Tl2PtIBr5 (I4mm) / DFT-LDA / calculated smallest direct gap 0.328 eV
Li2PdF3Br (Amm2) / OFR2 / volume 14.0 Å³ per atom
ZrNbVN₃ (Cm, monoclinic) / PET-OMAD-S (machine-learned potential) / volume 10.4 Å³ per atom
Y₆WO₁₂ (R3̄, rhombohedral) / B3LYP / calculated band gap 4.84 eV
BaSrMgTe₃ (Cmcm, orthorhombic) / PET-MAD-S 1.6 (machine-learned potential) / volume 37.0 Å³ per atom
NaBiSn₂O₆ (Imm2, orthorhombic) / DFT-LDA / orientationally averaged electronic relative permittivity εr,∞ 5.188 / mean long-wavelength refractive index 2.278
BaPtCuGe₂ (I4̄m2, tetragonal) / optPBE-vdW / DOS near EF (about ±0.2 eV) 0.579 states/eV per atom
CaRu₂S₄O₂ (C2, monoclinic) / MACE-MPA-0 (machine-learned potential) / volume 17.1 Å³ per atom
InAlN₂ (P3m1, trigonal) / GGA-PBEsol (remark: without LO-TO splitting) / highest-frequency Γ mode without LO–TO splitting 707 cm^-1
Co2Fe3 (C2/m), -1.2% biaxial strain in the (001) plane / r²SCAN / DOS near EF (about ±0.2 eV) 0.447 states/eV per atom / spin polarization P close to the Fermi level -38.80 % / largest local magnetic moment (spin contribution) 2.838 μB / E(ε) − E(0) 4.532 meV per atom / mean in-plane stress σ∥ (positive = tensile) -5.245 GPa
Y2TaNbSe8 (C2) / GGA-PBEsol / lowest zone-center optical phonon frequency (negative if imaginary) 43.63 cm^-1
Ag₄SnSb (P4mm, tetragonal) / GGA-PBEsol / DOS near EF (about ±0.2 eV) 0.303 states/eV per atom / Voigt–Reuss–Hill shear modulus 14.65 GPa / VRH-averaged elastic modulus E 41.64 GPa / C11 108.4 GPa / C12 69.99 GPa / C13 73.87 GPa
Ba₂OsH₆ (Fm3̄m, cubic) / HSE / calculated smallest direct gap 3.392 eV
SnGe (P-3m1), -0.8% biaxial strain in the (0001) plane / GFN1-xTB (tight binding) / volume 28.3 Å³ per atom
La₂Fe₂Al₂C (C2/m, monoclinic), +0.8% (001) biaxial strain / GGA-PBEsol / calculated band gap 0.00 eV
GaAlPSb (I2₁2₁2₁, orthorhombic) / HSE / calculated smallest direct gap 1.117 eV
Hf₃In₃Al₂ (P6̄2m, hexagonal) / SevenNet-l3i5 (machine-learned potential) (remark: doubtful: it relaxed to a cell whose proportions differ from the given one's by over 8%; without LO-TO splitting) / highest-frequency Γ mode without LO–TO splitting 265 cm^-1
Hg₄LaCd (P4/mmm, tetragonal) / GGA-PBEsol / lowest zone-center optical phonon frequency (negative if imaginary) 35.10 cm^-1
BaLaAu₂As₂ (P3̄m1, trigonal) / PET-OMat-S (machine-learned potential) / lowest zone-center optical phonon frequency (negative if imaginary) 54.93 cm^-1
HfTi₃N₄ (Pmmm, orthorhombic) / MS-PBEl / DOS near EF (about ±0.2 eV) 0.377 states/eV per atom
Ga7P2As2Sb3 (I-4m2) / SCAN+rVV10 / calculated smallest direct gap 0.256 eV
VTe₂ (P3̄m1, trigonal) / rVV10 / unit-cell parameter a 3.753 Å / c-axis length 6.541 Å / ρ_calc 6.373 g/cm3 / mean nearest-neighbor separation 2.742 Å / shortest bond length from Te to its first coordination sphere 2.742 Å / longest Te–neighbour distance in the first coordination sphere 2.742 Å [measured: a = 3.689, c = 6.405 Å (CdI2 type)]
Ba2Ag5BiSe6 (C2/m) / r²SCAN / hole effective mass (harmonic mean over directions) 0.843 mₑ / ω_max(Γ) of the simulation cell 229.6 cm^-1
chalcopyrite CuInS₂ (I4̄2d, tetragonal), at 4.5 gigapascals / PET-MAD-S 1.6 (machine-learned potential) / volume 20.1 Å³ per atom [measured: CuInS2 (I-42d) at ambient pressure: volume 21.22 Å³/atom (diffraction)]